Q: What does LAK give for Mg2VO4 [Fd-3m, cubic] (spin-polarized, FM)?
A: The net magnetic moment is 0.14 μB per atom.

Q: What does PBEsol give for FePt3 [P4/mmm]?
A: The net magnetic moment is 0.00 μB per atom.
When Fe0.25Pt0.75 (alloy, Fm-3m) is measured, the saturation moment per atom is 0.94 μB (4.2 K, magnetization).

Task: estimate the HSEsol result for GdTaP2Cl2 [R-3m, rhombohedral].
Answer: net magnetic moment 1.17 μB per atom

Q: What does AM05 give for CrFeTe2 [P-3m1, trigonal]?
A: The net magnetic moment is 1.00 μB per atom.

Task: estimate the PBEsol result for MoFeSn [P6_3/mmc, hexagonal] (-3% biaxial (0001) strain at constant perpendicular cell length).
Answer: net magnetic moment 0.00 μB per atom

Task: estimate the revPBE result for DyPtBi [F-43m, cubic] (remark: not the ground state).
Answer: net magnetic moment 1.62 μB per atom

Q: What does PBEsol give for VNiSi [F-43m, cubic] (+4.5% biaxial (111) strain at constant perpendicular cell length)?
A: The net magnetic moment is 0.32 μB per atom.

Task: estimate the r2SCAN result for Li4Cr3ZnO8 [R-3m, rhombohedral].
Answer: net magnetic moment 0.50 μB per atom

Q: What does HSE06 give for a 2D sheet of VSeTe (with the lattice vectors of MoSeTe)?
A: The net magnetic moment is 0.33 μB per atom.

Task: estimate the PBEsol result for Co6AgNi [P-6m2, hexagonal].
Answer: net magnetic moment 1.35 μB per atom

Q: What does PBEsol give for CoPt3Ni2 [C2/m, monoclinic] (-0.75% isotropic strain within the (001) plane)?
A: The net magnetic moment is 0.69 μB per atom.

Task: estimate the PBEsol result for tetragonal rutile vanadium(IV) oxide (+2.25% biaxial (110) strain at constant perpendicular cell length).
Answer: net magnetic moment 0.33 μB per atom

Task: estimate the r2SCAN+rVV10 result for Mn2AsBr [P3m1, trigonal] (under 4 GPa pressure).
Answer: net magnetic moment 0.00 μB per atom

Q: What does PBE+U give for Gd3Co2Sn7 [P-1, triclinic]?
A: The net magnetic moment is 0.00 μB per atom.

Task: estimate the PBEsol result for CaCrCl5 [C2/c] (on the lattice of CaTiCl5).
Answer: net magnetic moment 0.43 μB per atom

Q: What does LDA give for Co5Ni2Cu [P3m1, trigonal]?
A: The net magnetic moment is 1.09 μB per atom.

Task: estimate the LDA result for MgCoO2 [Pmmm, orthorhombic] (-2% isotropic strain within the (100) plane).
Answer: net magnetic moment 0.00 μB per atom

Task: estimate the vdW-DF-cx result for TiSiCSn [Pmm2, orthorhombic].
Answer: net magnetic moment 0.24 μB per atom

Q: What does LDA give for WMo2VS8 [P-6m2, hexagonal]?
A: The net magnetic moment is 0.00 μB per atom.

Task: estimate the WC result for Fe3Co2Pt [P4/mmm].
Answer: net magnetic moment 2.00 μB per atom

Q: What does rSCAN give for FeSbO4 [Cmmm]?
A: The net magnetic moment is 0.00 μB per atom.

Task: estimate the WC result for L10 FePd [P4/mmm] (spins ferromagnetic).
Answer: net magnetic moment 1.62 μB per atom
When Fe0.5Pd0.5 (alloy, Fm-3m) is measured, the saturation moment per atom is 1.604 μB.

Task: estimate the PBE result for BaCr2Sb2S [P4/mmm, tetragonal].
Answer: net magnetic moment 1.17 μB per atom

Task: estimate the r2SCAN result for MnPt2Ni9 [P-3m1].
Answer: net magnetic moment 0.94 μB per atom

Q: What does r2SCAN give for Fe2Co2MnO8 [C222_1, orthorhombic]?
A: The net magnetic moment is 0.39 μB per atom.

Task: estimate the PBEsol result for Cr3NiSb4 [P-3m1, trigonal].
Answer: net magnetic moment 1.03 μB per atom

Task: estimate the PBE+U result for LiNbV2O8 [Pmmn].
Answer: net magnetic moment 0.00 μB per atom

Q: What does PBEsol give for FeCoPtNi [P2/m]?
A: The net magnetic moment is 1.35 μB per atom.
As measured, Fe0.25Co0.25Ni0.25Pt0.25 (alloy, Fm-3m) has a saturation moment per atom of 1.464 μB (magnetization isotherm at 50 K).

Q: What does PBE+D3(BJ) give for VSnS2Se2 [P3m1, trigonal] (+1.6% isotropic strain within the (0001) plane)?
A: The net magnetic moment is 0.18 μB per atom.

Task: estimate the r2SCANh result for La2NiSnO6 [P21/c] (+1.5% biaxial strain in the (001) plane, other dimensions held).
Answer: net magnetic moment 0.20 μB per atom

Task: estimate the LDA result for MnCd3O4 [Pm-3m, cubic] (remark: not the ground state).
Answer: net magnetic moment 0.61 μB per atom

Q: What does BLYP give for HfVO4 [Cmmm, orthorhombic]?
A: The net magnetic moment is 0.17 μB per atom.